{"compound": "Au2CuInSn4", "space_group": "P2/m", "system": "+0.75% uniaxial strain along [100]", "method": "DFT (r2SCAN)", "first-shell In bond distance (max.) [angstrom]": 3.208, "mean ε_trans [%]": -0.260}
{"compound": "ScHg₂Se₃F", "space_group": "P6̄m2, No. 187", "method": "SCAN", "density of states within about 0.2 eV of the Fermi energy [states/eV per atom]": 0.088}
{"compound": "InBAsSb", "space_group": "Pmm2", "method": "RPBE", "average volume per atom [A^3/atom]": 24.2}
{"compound": "SnSi₂Ge₃", "space_group": "P3m1, No. 156", "method": "GFN1-xTB (tight binding)", "lowest ω_opt(Γ) (< 0 if imaginary) [cm⁻¹]": 38.18}
{"compound": "PbZrO3", "space_group": "Amm2", "system": "-1% biaxial strain in the (010) plane", "method": "DFT (PBEsol)", "first-shell O bond distance (max.) [angstrom]": 2.199, "out-of-plane strain ε⊥ for the (010) orientation [%]": 0.803}
{"compound": "trigonal Se", "space_group": "P3221", "method": "vdW-DF-cx", "average volume per atom [A^3/atom]": 25.3, "observed": "volume 27.10 Å³/atom (diffraction)"}
{"compound": "Al3InN4", "space_group": "P63mc", "system": "+3% biaxial strain in the (0001) plane, other dimensions held", "method": "HSE06@PBE", "calculated electronic band gap [eV]": 3.46}
{"compound": "Au2InSb", "space_group": "P21/m", "method": "DFT (PBE)", "remark": "doubtful", "density of states within about 0.2 eV of the Fermi energy [states/eV per atom]": 0.485}
{"compound": "GeSi₂N₄", "space_group": "Imma, No. 74", "system": "[010]–[001] shear strain: +3.38%", "method": "DFT (PBEsol)", "average nearest-neighbor distance [angstrom]": 1.827, "shortest Ge–neighbor distance in the first coordination shell [angstrom]": 1.957, "first-shell Ge bond distance (max.) [angstrom]": 1.984}
{"compound": "YPaO4", "space_group": "I41/amd", "method": "DFT (r2SCAN)", "ΔHf [eV per atom]": -4.03}
{"compound": "ScB₄As₅", "space_group": "R3m, No. 160", "method": "DFT (r2SCAN)", "calculated electronic band gap [eV]": 0.00}
{"compound": "FeCoAu", "space_group": "Pmm2, No. 25", "method": "EAM (force field)", "remark": "without LO-TO splitting", "highest optical phonon frequency at Γ [cm⁻¹]": 243}